Calculated properties

In4SiS4 (Cc) / r2SCAN+rVV10 / mean atomic volume: 25.4 Å^3/atom
Ga2MgSiN4 (I-42m) / hybrid DFT (HSE06) / mean atomic volume: 10.9 Å^3/atom
AgNO2 (Imm2) / DFT (r2SCAN) / mean atomic volume: 13.4 Å^3/atom; vs observed: volume 14.10 Å³/atom (diffraction)
NbAlO4 (F-43m) / DFT (r2SCAN) / mean atomic volume: 23.6 Å^3/atom